hexagonal Pd$_{2}$Ge by SCAN => formation energy per atom -0.59 eV atom⁻¹
9R-BaRuO$_{3}$ [R$\bar{3}$m] by BEEF-vdW => V/N 14.4 Å³/atom; vs experimental value: volume = 13.78 Å³/atom (diffraction)
orthorhombic PdS$_{2}$, with r2SCAN cell and atomic positions by LC-ωPBE => calculated minimum direct band gap 6.86 eV
hexagonal YAlO$_{3}$ by PBE0 => formation energy per atom -3.39 eV atom⁻¹; vs experimental value: YAlO3 (perovskite, Pnma): formation enthalpy = -1813.4 kJ/mol (298 K)
AlCl3 [C2/m] by r2SCAN => formation energy per atom -1.78 eV atom⁻¹; vs experimental value: formation enthalpy = -704.3 kJ/mol (298.15 K, evaluated thermochemical table)
1T-TiS$_{2}$, based on the r²SCAN-rVV10 crystal structure by RPA (remark: from hcp Ti) => formation energy per atom -1.41 eV atom⁻¹; vs experimental value: formation enthalpy = -1.385 eV/atom (298.15 K)
LiIO$_{3}$ [P6$_{3}$] by HSE06 => calculated minimum direct band gap 5.48 eV
perovskite RbMnF$_{3}$ [Pm$\bar{3}$m] by LDA => static ε$_{r}$ 9.3; vs experimental value: static permittivity = 7.1 (single crystal, infrared reflectivity at room temperature)
L12 ZrRh3 [Pm-3m] by vdW-DF2 => formation energy per atom -0.71 eV atom⁻¹
GdPd$_{3}$ [Pm$\bar{3}$m] by BEEF-vdW => formation energy per atom -0.86 eV atom⁻¹; vs experimental value: formation enthalpy = -319 kJ/mol (powder, direct synthesis calorimetry)
KTaO3 [Pm-3m] by RPBE => effective isotropic shear modulus μ 118 GPa, isotropic Young's modulus 289 GPa, orientation-averaged Poisson's ratio 0.225, elastic constant C$_{11}$ 384 GPa, elastic constant C$_{12}$ 71.3 GPa, elastic constant C$_{13}$ 71.3 GPa; vs experimental value: shear modulus = 124 GPa, Young's modulus = 316 GPa, Poisson's ratio = 0.27, C11 = 431 GPa (cubic, single crystal, 298 K), C12 = 103 GPa (cubic, single crystal, 298 K)
1T-ZrS$_{2}$ by r²SCAN0 => unit cell dimension a 3.683 Å, cell parameter along the c axis 6.113 Å; vs experimental value: a = 3.69, c = 5.87 Å (CdI2 type)